trigonal scandium hafnium nitride ScHf₂N₃ (P3̄m1) / r²SCAN / density of electronic states g(E) within roughly 0.2 eV on either side of the Fermi level 0.243 states/eV per atom
Ti2CoNiSi2 (R3m) / r²SCAN / density of electronic states g(E) within roughly 0.2 eV on either side of the Fermi level 0.606 states/eV per atom
rhombohedral Ti-Ir-Ni compound Ti₄IrNi₃ (R3̄m) / LDA / density of electronic states g(E) within roughly 0.2 eV on either side of the Fermi level 1.295 states/eV per atom
monoclinic Sb₄SSe₅ (C2/m), -2.4% biaxial strain parallel to (001) / HSE06 / density of electronic states g(E) within roughly 0.2 eV on either side of the Fermi level 0.097 states/eV per atom
tetragonal Pb₂CuO₂ClBr (I4mm) / AM05 / density of electronic states g(E) within roughly 0.2 eV on either side of the Fermi level 0.190 states/eV per atom
ScIn4 (P21/m) / HSE06 / density of electronic states g(E) within roughly 0.2 eV on either side of the Fermi level 0.379 states/eV per atom
Cr3Fe5 (Cmmm), +2% biaxial strain in the (001) plane, other dimensions held / mBEEF (remark: doubtful) / density of electronic states g(E) within roughly 0.2 eV on either side of the Fermi level 0.753 states/eV per atom / spin polarisation of the electronic states near the Fermi level -36.99 % / maximum local spin moment 2.813 μ_B
tetragonal yttrium hafnium nitride Y₄HfN₅ (I4/m) / HSE06 / density of electronic states g(E) within roughly 0.2 eV on either side of the Fermi level 0.118 states/eV per atom
monoclinic cadmium vanadium sulfide CdV₂S₆ (C2/m) / LDA (remark: doubtful) / density of electronic states g(E) within roughly 0.2 eV on either side of the Fermi level 0.452 states/eV per atom
tetragonal Cr-Al compound CrAl₃ (I4/mmm) / r2SCAN-L (remark: not the ground state) / density of electronic states g(E) within roughly 0.2 eV on either side of the Fermi level 0.355 states/eV per atom / spin polarisation of the electronic states near the Fermi level -0.98 % / maximum local spin moment 2.513 μ_B
D03 Fe₃Al, uniaxially strained by -0.75% along [110] / HSE06 / density of electronic states g(E) within roughly 0.2 eV on either side of the Fermi level 0.471 states/eV per atom / spin polarisation of the electronic states near the Fermi level -49.43 % / maximum local spin moment 2.877 μ_B [expt.: unstrained Fe3Al (D03, Fm-3m): ordered moment 1.46 μB (for Fe, Fe1 site)]
AgCu2PSe4 (P-42m), on the lattice of AgCu2VSe4 / optB88-vdW / density of electronic states g(E) within roughly 0.2 eV on either side of the Fermi level 0.969 states/eV per atom
monoclinic copper zinc silicide Cu₂ZnSi₂ (C2/m), with the lattice vectors of Ag₂ZnSi₂ / revTPSS / density of electronic states g(E) within roughly 0.2 eV on either side of the Fermi level 0.429 states/eV per atom
cubic Ir-Ag compound IrAg₇ (Fm3̄m) / r²SCAN / density of electronic states g(E) within roughly 0.2 eV on either side of the Fermi level 0.363 states/eV per atom / GH 35.28 GPa / Young's modulus (Voigt–Reuss–Hill average) 96.87 GPa / C11 151.6 GPa / C12 114.8 GPa / C44 54.43 GPa
rhombohedral Ti-Nb-W-Al compound TiNb₃W₃Al (R3), uniaxially strained by -0.75% along [112̄0] / PBEsol / density of electronic states g(E) within roughly 0.2 eV on either side of the Fermi level 0.643 states/eV per atom / strain energy 0.743 meV per atom / uniaxial stress σ (positive in tension) -1.943 GPa
cubic U-Al compound UAl₂ (Fd3̄m), uniaxially strained by +3% along [001] / TM / density of electronic states g(E) within roughly 0.2 eV on either side of the Fermi level 1.665 states/eV per atom / spin polarisation of the electronic states near the Fermi level 45.92 % / maximum local spin moment 2.318 μ_B / strain energy 9.772 meV per atom / uniaxial stress σ (positive in tension) 5.508 GPa
Ba2Pd4AuSb3 (P-4m2) / HSE06 / density of electronic states g(E) within roughly 0.2 eV on either side of the Fermi level 0.406 states/eV per atom
tetragonal Mo-Zn compound Mo₈Zn (I4/mmm) / r²SCAN / density of electronic states g(E) within roughly 0.2 eV on either side of the Fermi level 0.753 states/eV per atom
Co3Ag2Cu2 (C2/m) / PBEsol / density of electronic states g(E) within roughly 0.2 eV on either side of the Fermi level 0.773 states/eV per atom / spin polarisation of the electronic states near the Fermi level -57.13 % / maximum local spin moment 1.661 μ_B
rhombohedral Au-Ni-Sn compound Au₂NiSn (R3m) / r2SCAN+SOC / density of electronic states g(E) within roughly 0.2 eV on either side of the Fermi level 0.529 states/eV per atom / average Fermi velocity 6.366 10⁵ m/s
cubic CmO₂ (Fm3̄m), under biaxial strain of -1.5% in the (111) plane, other dimensions fixed / PBEsol+U (remark: doubtful) / density of electronic states g(E) within roughly 0.2 eV on either side of the Fermi level 0.538 states/eV per atom / average Fermi velocity 2.223 10⁵ m/s / spin polarisation of the electronic states near the Fermi level 100 %
CuAl2-type FeSn₂ / PBEsol / density of electronic states g(E) within roughly 0.2 eV on either side of the Fermi level 0.535 states/eV per atom / spin polarisation of the electronic states near the Fermi level -25.45 % / maximum local spin moment 1.576 μ_B / spin-orbit-induced magnetic anisotropy energy (positive for an easy axis) -0.247 meV per atom / uniaxial magnetocrystalline anisotropy constant Ku (positive for easy axis) -2.185 MJ/m³ / local orbital moment on the most magnetic species 0.039 μ_B [expt.: ordered moment 1.7 μB (for Fe, at 5 K)]
tetragonal Pb₂CaNAs (P4/mmm) / PBEsol+D3 / density of electronic states g(E) within roughly 0.2 eV on either side of the Fermi level 0.389 states/eV per atom
orthorhombic Sr-Ag-Hg compound SrAg₂Hg₆ (Immm), with the lattice vectors of SrMg₂Hg₆ / SOGGA / density of electronic states g(E) within roughly 0.2 eV on either side of the Fermi level 0.381 states/eV per atom